First-principles data

Boltzmann equation in r2SCAN+rVV10 predicts that ordered Mg₀.₂₅Zn₀.₇₅Te (I-42m) has a wave-like tunneling fraction of the lattice thermal conductivity at 300 K from the Boltzmann transport equation with r2SCAN of 0.71 %, a κL,max/κL,min (r2SCAN+vdW, 300 K) of 1.03, a lowest directional κL at 300 K (r2SCAN+vdW) of 12.75 W/m-K, a mean relative phonon linewidth at 300 K (dispersion-corrected r2SCAN) of 1.0 % and an average lattice thermal conductivity at 300 K from the Boltzmann transport equation with r2SCAN of 13.02 W/m-K.
Boltzmann equation in r2SCAN predicts that CdZn3Se4 (P-43m) has a wave-like tunneling fraction of the lattice thermal conductivity at 300 K from the Boltzmann transport equation with r2SCAN of 1.85 %, a κph anisotropy ratio (max/min, 300 K, r2SCAN-BTE) of 1.00, a lowest directional κL at 300 K (r2SCAN, phonon BTE) of 8.30 W/m-K, a mean relative phonon linewidth at 300 K (BTE, r2SCAN) of 1.32 % and an orientationally averaged κ_lat at 300 K from r2SCAN of 8.3 W/m-K.
Boltzmann equation in r2SCAN gives BeSiAsP (Cc) a wave-like tunneling fraction of the lattice thermal conductivity at 300 K from the Boltzmann transport equation with r2SCAN of 0.00 %, a κL,max/κL,min (r2SCAN, 300 K) of 1.09, a r2SCAN phonon thermal conductivity κph in the direction of poorest heat conduction at 300 K of 73.46 W/m-K, a mean fractional phonon linewidth ⟨Γ/ω⟩ at T = 300 K from r²SCAN of 0.3 % and an average lattice thermal conductivity at 300 K from the Boltzmann transport equation with r2SCAN of 76.13 W/m-K.
Boltzmann equation in r2SCAN predicts that magnesium orthovanadate (Cmce) has a wave-like tunneling fraction of the lattice thermal conductivity at 300 K from the Boltzmann transport equation with r2SCAN of 6.00 %, a κph anisotropy ratio (max/min, 300 K, r2SCAN-BTE) of 1.22, a lowest directional κL at 300 K (r2SCAN, phonon BTE) of 8.66 W/m-K, a mean relative phonon linewidth at 300 K (BTE, r2SCAN) of 1.40 % and an orientationally averaged κ_lat at 300 K from r2SCAN of 9.52 W/m-K.
Boltzmann equation in r2SCAN predicts that Ti₃SiO₈ (P-43m) has a wave-like tunneling fraction of the lattice thermal conductivity at 300 K from the Boltzmann transport equation with r2SCAN of 27.11 %, a κph anisotropy ratio (max/min, 300 K, r2SCAN-BTE) of 1.00, a r2SCAN phonon thermal conductivity κph in the direction of poorest heat conduction at 300 K of 3.69 W/m-K, a mean relative phonon linewidth at 300 K (BTE, r2SCAN) of 4.63 % and an average lattice thermal conductivity at 300 K from the Boltzmann transport equation with r2SCAN of 3.69 W/m-K.
Boltzmann equation in r2SCAN gives CdInPS (R3m) a wave-like tunneling fraction of the lattice thermal conductivity at 300 K from the Boltzmann transport equation with r2SCAN of 0.00 %, a κph anisotropy ratio (max/min, 300 K, r2SCAN-BTE) of 1.07, a lowest directional κL at 300 K (r2SCAN, phonon BTE) of 17.74 W/m-K, a mean relative phonon linewidth at 300 K (BTE, r2SCAN) of 0.60 % and an orientationally averaged κ_lat at 300 K from r2SCAN of 18.5 W/m-K.
Boltzmann equation in r2SCAN+rVV10 gives SrGeSe₂ (Pmc2₁) a wave-like tunneling fraction of the lattice thermal conductivity at 300 K from the Boltzmann transport equation with r2SCAN of 5.84 %, a κph anisotropy ratio (max/min, 300 K, r2SCAN-BTE) of 1.92, a lowest directional κL at 300 K (r2SCAN, phonon BTE) of 1.57 W/m-K, a mean relative phonon linewidth at 300 K (BTE, r2SCAN) of 1.98 % and an average lattice thermal conductivity at 300 K from the Boltzmann transport equation with r2SCAN of 2.29 W/m-K.
Boltzmann equation in r2SCAN predicts that bismuth orthoborate (P2₁/c) has a wave-like tunneling fraction of the lattice thermal conductivity at 300 K from the Boltzmann transport equation with r2SCAN of 17.93 %, a κph anisotropy ratio (max/min, 300 K, r2SCAN-BTE) of 1.48, a lowest directional κL at 300 K (r2SCAN, phonon BTE) of 1.65 W/m-K, a mean relative phonon linewidth at 300 K (BTE, r2SCAN) of 3.39 % and an orientationally averaged κ_lat at 300 K from r2SCAN of 2.06 W/m-K.
Boltzmann equation in r2SCAN+rVV10 gives Ca₂Ga₂SeS₄ (P-3m1) a wave-like tunneling fraction of the lattice thermal conductivity at 300 K from the Boltzmann transport equation with r2SCAN of 2.11 %, a κph anisotropy ratio (max/min, 300 K, r2SCAN-BTE) of 6.42, a lowest directional κL at 300 K (r2SCAN, phonon BTE) of 1.66 W/m-K, a mean relative phonon linewidth at 300 K (BTE, r2SCAN) of 1.38 % and a directionally averaged κL at 300 K (r2SCAN, with vdW corrections for layers and chains) of 7.65 W/m-K.
Boltzmann equation in r2SCAN gives double perovskite calcium magnesium tungstate a wave-like tunneling fraction of the lattice thermal conductivity at 300 K from the Boltzmann transport equation with r2SCAN of 9.67 %, a κph anisotropy ratio (max/min, 300 K, r2SCAN-BTE) of 1.19, a lowest directional κL at 300 K (r2SCAN, phonon BTE) of 4.62 W/m-K, a mean fractional phonon linewidth ⟨Γ/ω⟩ at T = 300 K from r²SCAN of 2.1 % and an orientationally averaged κ_lat at 300 K from r2SCAN of 5.05 W/m-K.
Boltzmann equation in r2SCAN+rVV10 gives Ga4Bi3As (I-42m) a wave-like tunneling fraction of the lattice thermal conductivity at 300 K from the Boltzmann transport equation with r2SCAN of 1.00 % and a mean relative phonon linewidth at 300 K (BTE, r2SCAN) of 1.00 %.
Boltzmann equation in r2SCAN gives orthorhombic magnesium silicon nitride a wave-like tunneling fraction of the lattice thermal conductivity at 300 K from the Boltzmann transport equation with r2SCAN of 1.00 %, a κph anisotropy ratio (max/min, 300 K, r2SCAN-BTE) of 1.13, a r2SCAN phonon thermal conductivity κph in the direction of poorest heat conduction at 300 K of 53.6 W/m-K, a mean relative phonon linewidth at 300 K (BTE, r2SCAN) of 0.40 % and an average lattice thermal conductivity at 300 K from the Boltzmann transport equation with r2SCAN of 58.30 W/m-K. When MgSiN2 (Pna21) is measured, the thermal conductivity is 21.9 W/(m K) (ceramic).
Boltzmann equation in r2SCAN predicts that BeZnSn₂As₄ (I-4) has a wave-like tunneling fraction of the lattice thermal conductivity at 300 K from the Boltzmann transport equation with r2SCAN of 0.26 %, a κph anisotropy ratio (max/min, 300 K, r2SCAN-BTE) of 1.16, a lowest directional κL at 300 K (r2SCAN, phonon BTE) of 16.66 W/m-K, a mean relative phonon linewidth at 300 K (BTE, r2SCAN) of 0.44 % and an orientationally averaged κ_lat at 300 K from r2SCAN of 18.4 W/m-K.
Boltzmann equation in r2SCAN predicts that Be₂SnSiP₄ (I-4) has a wave-like tunneling fraction of the lattice thermal conductivity at 300 K from the Boltzmann transport equation with r2SCAN of 0.00 %, a κph anisotropy ratio (max/min, 300 K, r2SCAN-BTE) of 1.25, a lowest directional κL at 300 K (r2SCAN, phonon BTE) of 36.88 W/m-K, a mean relative phonon linewidth at 300 K (BTE, r2SCAN) of 0.30 % and an average lattice thermal conductivity at 300 K from the Boltzmann transport equation with r2SCAN of 43.12 W/m-K.
Boltzmann equation in r2SCAN predicts that corundum-type Mg₄Nb₂O₉ has a wave-like tunneling fraction of the lattice thermal conductivity at 300 K from the Boltzmann transport equation with r2SCAN of 8.22 %, a κph anisotropy ratio (max/min, 300 K, r2SCAN-BTE) of 1.07, a r2SCAN phonon thermal conductivity κph in the direction of poorest heat conduction at 300 K of 7.44 W/m-K, a mean relative phonon linewidth at 300 K (BTE, r2SCAN) of 1.77 % and an average lattice thermal conductivity at 300 K from the Boltzmann transport equation with r2SCAN of 7.61 W/m-K.
Boltzmann equation in r2SCAN gives AgTa3O8 (Ibam) a wave-like tunneling fraction of the lattice thermal conductivity at 300 K from the Boltzmann transport equation with r2SCAN of 24.56 %, a κph anisotropy ratio (max/min, 300 K, r2SCAN-BTE) of 1.40, a lowest directional κL at 300 K (r2SCAN, phonon BTE) of 2.73 W/m-K, a mean relative phonon linewidth at 300 K (BTE, r2SCAN) of 3.27 %, an average lattice thermal conductivity at 300 K from the Boltzmann transport equation with r2SCAN of 3.13 W/m-K and an average lattice thermal conductivity at 300 K for a grain size of 20 nm (r2SCAN) of 2.39 W/m-K.
Boltzmann equation in r2SCAN+rVV10 predicts that Sr₂Bi₂Te₅ (P-3m1) has a wave-like tunneling fraction of the lattice thermal conductivity at 300 K from the Boltzmann transport equation with r2SCAN of 7.95 %, a κph anisotropy ratio (max/min, 300 K, r2SCAN-BTE) of 2.72, a lowest directional κL at 300 K (r2SCAN+vdW) of 0.79 W/m-K, a mean relative phonon linewidth at 300 K (dispersion-corrected r2SCAN) of 1.7 % and an average lattice thermal conductivity at 300 K from the Boltzmann transport equation with r2SCAN of 1.69 W/m-K.
Boltzmann equation in r2SCAN predicts that silver metagermanate (P2₁2₁2₁) has a wave-like tunneling fraction of the lattice thermal conductivity at 300 K from the Boltzmann transport equation with r2SCAN of 27.75 %, a κL,max/κL,min (r2SCAN, 300 K) of 1.37, a r2SCAN phonon thermal conductivity κph in the direction of poorest heat conduction at 300 K of 1.15 W/m-K, a mean fractional phonon linewidth ⟨Γ/ω⟩ at T = 300 K from r²SCAN of 4.2 % and an average lattice thermal conductivity at 300 K from the Boltzmann transport equation with r2SCAN of 1.37 W/m-K.
Boltzmann equation in r2SCAN gives Ag₂PdO₂ (Immm) a wave-like tunneling fraction of the lattice thermal conductivity at 300 K from the Boltzmann transport equation with r2SCAN of 5.03 %, a κph anisotropy ratio (max/min, 300 K, r2SCAN-BTE) of 12.49, a lowest directional κL at 300 K (r2SCAN, phonon BTE) of 0.75 W/m-K, a mean relative phonon linewidth at 300 K (BTE, r2SCAN) of 5.91 % and an average lattice thermal conductivity at 300 K from the Boltzmann transport equation with r2SCAN of 4.70 W/m-K.
Boltzmann equation in r2SCAN+rVV10 predicts that Ca6HfO8 (Fm-3m) has a wave-like tunneling fraction of the lattice thermal conductivity at 300 K from the Boltzmann transport equation with r2SCAN of 4.20 %, a κph anisotropy ratio (max/min, 300 K, r2SCAN-BTE) of 1.00, a lowest directional κL at 300 K (r2SCAN+vdW) of 8.48 W/m-K, a mean relative phonon linewidth at 300 K (BTE, r2SCAN) of 1.65 % and an average lattice thermal conductivity at 300 K from the Boltzmann transport equation with r2SCAN of 8.48 W/m-K.
Boltzmann equation in r2SCAN+rVV10 predicts that CuAu-ordered Ga₀.₅Al₀.₅As (P-4m2) has a wave-like tunneling fraction of the lattice thermal conductivity at 300 K from the Boltzmann transport equation with r2SCAN of 0.07 %, a κph anisotropy ratio (max/min, 300 K, r2SCAN-BTE) of 1.15, a lowest directional κL at 300 K (r2SCAN, phonon BTE) of 39.51 W/m-K, a mean relative phonon linewidth at 300 K (BTE, r2SCAN) of 0.34 % and an average lattice thermal conductivity at 300 K from the Boltzmann transport equation with r2SCAN of 43.37 W/m-K. In the lab, Ga0.5Al0.5As (alloy, F-43m) shows a thermal conductivity of 11 W/(m K) (alloy).
Boltzmann equation in r2SCAN+rVV10 predicts that InGeTe₃ (P-31m) has a wave-like tunneling fraction of the lattice thermal conductivity at 300 K from the Boltzmann transport equation with r2SCAN of 6.00 %, a κph anisotropy ratio (max/min, 300 K, r2SCAN-BTE) of 2.96, a lowest directional κL at 300 K (r2SCAN, phonon BTE) of 0.76 W/m-K, a mean relative phonon linewidth at 300 K (BTE, r2SCAN) of 2.70 % and an average lattice thermal conductivity at 300 K (r2SCAN+rVV10) of 1.8 W/m-K. Experiment gives InGeTe3 (R-3) a thermal conductivity of 1.083 W/(m K) (polycrystal, 300 K, less the electrons' part, total conductivity less the Wiedemann-Franz electronic part).
Boltzmann equation in r2SCAN gives InAlN2 (Pna21) a wave-like tunneling fraction of the lattice thermal conductivity at 300 K from the Boltzmann transport equation with r2SCAN of 0.00 %, a κph anisotropy ratio (max/min, 300 K, r2SCAN-BTE) of 1.08, a lowest directional κL at 300 K (r2SCAN, phonon BTE) of 49.74 W/m-K, a mean relative phonon linewidth at 300 K (BTE, r2SCAN) of 0.40 % and an orientationally averaged κ_lat at 300 K from r2SCAN of 52.06 W/m-K.
Boltzmann equation in r2SCAN predicts that CaZn₃O₄ (Cm) has a wave-like tunneling fraction of the lattice thermal conductivity at 300 K from the Boltzmann transport equation with r2SCAN of 2.23 %, a κph anisotropy ratio (max/min, 300 K, r2SCAN-BTE) of 1.70, a lowest directional κL at 300 K (r2SCAN, phonon BTE) of 7.46 W/m-K, a mean relative phonon linewidth at 300 K (BTE, r2SCAN) of 1.71 % and an orientationally averaged κ_lat at 300 K from r2SCAN of 9.98 W/m-K.